Computed values

HSE03 run on Ti4Co7Ni (P2/m), at 5 GPa finished: computed band gap = 0.00 eV
rSCAN run on InPdHf2 (No. 123) finished: computed band gap = 0.00 eV
DD-RSH-CAM run on InAlO2Cl2 (No. 25) finished: computed band gap = 6.69 eV
WC run on Ag2Au2CaBa (No. 164) finished: computed band gap = 0.00 eV
DD-r2SCANH run on YHOSe (P21/m), -4.5% biaxial strain in the (001) plane, other dimensions held finished: computed band gap = 3.47 eV
hybrid DFT (HSE06) run on Al2Ru (Pmmm) finished: computed band gap = 0.00 eV; vs observed: Al2Ru (Fddd): band gap 0.3 eV (polycrystal, 95% dense, Arrhenius fit of resistivity above 500 K)
r2SCAN-L run on Al6VMo (No. 123) finished: computed band gap = 0.00 eV
HSE06+D3(BJ) run on PtNO2F6 (No. 65), at 1.5 GPa (remark: doubtful) finished: computed band gap = 1.41 eV